formula & space group & method & rigidity modulus [GPa] & Young's modulus E [GPa] & experimental value \\
\hline
tetragonal AgGa4As3Se2 & I-4m2 & r²SCAN+rVV10 & 30 & 78 & - \\
Nb4VBi2 & I4/mmm & r2SCAN meta-GGA & 21 & 55 & - \\
tetragonal Ca2Y4O4TeF6 & I4/mmm & r2SCAN meta-GGA & 50 & 128 & - \\
tetragonal Mo8AlSi15 & P4mm & r2SCAN meta-GGA & 183 & 427 & - \\
tetragonal Ti4TcO10 & I41/a & r2SCAN meta-GGA & 62 & 169 & - \\
rhombohedral Li3Ta3B8 & R-3m & r2SCAN meta-GGA & 61 & 149 & - \\
orthorhombic CsDyMgSe3 & Cmcm & r²SCAN+rVV10 & 18 & 45 & - \\
tetragonal cuprous oxide (Cu2O) & I41/amd & r2SCAN meta-GGA & 27 & 73 & Cu2O (Pn-3m): shear modulus = 10.3 GPa (single crystal, ultrasonic); Cu2O (cuprite, Pn-3m): Young's modulus = 30.12 GPa \\
GeOsSe & Pca21 & r²SCAN+rVV10 & 63 & 166 & - \\
cubic Ta7W & Im-3m & r²SCAN+rVV10 & 69 & 188 & - \\
tetragonal FeNiGa4 & P4/mmm & r²SCAN+rVV10 & 66 & 166 & - \\
K6H4O & R-3c & r²SCAN+rVV10 & 7 & 18 & - \\